Simulation summary

Task: estimate the HSE06 result for In4P3Sb in Pmm2.
Answer: calculated Eg 0.56 eV

Q: What does HSE06 give for AsBr6CsLi2 in R-3?
A: The calculated Eg is 3.93 eV.

Q: What does WC give for AuBaLa2 in P4mm?
A: The calculated Eg is 0.00 eV.

Task: estimate the HSE06 result for Hf2MoAu in P4/mmm.
Answer: calculated Eg 0.00 eV

Q: What does rev-vdW-DF2 give for MoTa6W3 in Amm2?
A: The calculated Eg is 0.00 eV.

Q: What does DD-PBE0 give for GeHf2O8Ti in Cmmm (same cell size and shape as Hf2SnGeO8)?
A: The calculated Eg is 3.43 eV.

Task: estimate the MS-B86bl result for wurtzite AsGa.
Answer: calculated Eg 0.52 eV
When AsGa (sphalerite, F-43m) is measured, the band gap is 1.43 eV (at Γ).

Q: What does r²SCANh give for AuO4Sb in C2/c?
A: The calculated Eg is 3.23 eV.

Q: What does HLE17 give for Al5AsN2P2 in R3m (uniaxial [1-100] strain of -1%)?
A: The calculated Eg is 0.00 eV.

Task: estimate the HSE06 result for CNNb2Zr2 in P2/m.
Answer: calculated Eg 0.00 eV

Q: What does rev-vdW-DF2 give for TiIrZnAl in F-43m?
A: The calculated Eg is 0.31 eV.

Task: estimate the HSE06 result for Co2IrV3 in C2/m.
Answer: calculated Eg 0.00 eV

Q: What does GGA-PBEsol give for BaGe2 in P-3m1 (on the lattice of BaSi2)?
A: The calculated Eg is 0.00 eV.
When unstrained BaGe2 (orthorhombic, Pnma) is measured, the band gap is 1.0 eV.

Task: estimate the GGA-PBEsol result for Ge2N2O in I4/mmm.
Answer: calculated Eg 0.00 eV

Task: estimate the HSE06 result for Heusler Ru2SnTi.
Answer: calculated Eg 0.67 eV

Task: estimate the HSE06 result for NbWTiO9 in P3m1 (remark: doubtful).
Answer: calculated Eg 1.35 eV

Q: What does HSE06 give for GeNbSiTi in Pmm2 (remark: doubtful)?
A: The calculated Eg is 0.00 eV.

Q: What does TASK give for Cd4HgTe5 in R3m (external pressure of 8 GPa)?
A: The calculated Eg is 1.37 eV.
Experimentally, Cd4HgTe5 (alloy, F-43m) at ambient pressure has a band gap of 1.05 eV (300 K, optical transmission).

Q: What does HSE06 give for Co3Cu in P4/mmm?
A: The calculated Eg is 0.00 eV.

Q: What does PBEsol+DMFT give for TaCo5 in Cmmm (on the lattice of TaRh5)?
A: The calculated Eg is 0.00 eV.

Task: estimate the BLYP result for Ca4HgO5 in I4/m (on the lattice of Cd4HgO5).
Answer: calculated Eg 1.33 eV

Q: What does HISS give for hexagonal ILiO3?
A: The calculated Eg is 5.94 eV.
In the lab, it shows a band gap of 4.37 eV (298 K).

Task: estimate the GGA-PBEsol result for Ge3SnTa4 in Pm.
Answer: calculated Eg 0.00 eV

Q: What does DD-PBE0 give for AsCs2F5 in I4mm?
A: The calculated Eg is 8.71 eV.

Q: What does r²SCAN give for half-Heusler GePtTi (external pressure of 10 GPa)?
A: The calculated Eg is 1.14 eV.

Q: What does rSCAN give for As4BeGeMgSi in I-4?
A: The calculated Eg is 1.12 eV.

Q: What does GW (G0W0@HSE06) give for B3N2P in Imm2 (+1.2% (100) biaxial strain)?
A: The calculated Eg is 1.84 eV.

Q: What does HISS give for Ca2CdCuGa6 in C222?
A: The calculated Eg is 0.00 eV.

Q: What does HSE06 give for HfN4TaTi2 in Pmm2?
A: The calculated Eg is 0.00 eV.

Q: What does HSE06 give for AlInSb2 in R3m (uniaxial [11-20] strain of +1.6%)?
A: The calculated Eg is 0.95 eV.

Task: estimate the r²SCAN result for Ti2Ni2GeSi in P4mm.
Answer: calculated Eg 0.00 eV

Task: estimate the HSE06 result for Ag2PdY3 in P4/mmm.
Answer: calculated Eg 0.00 eV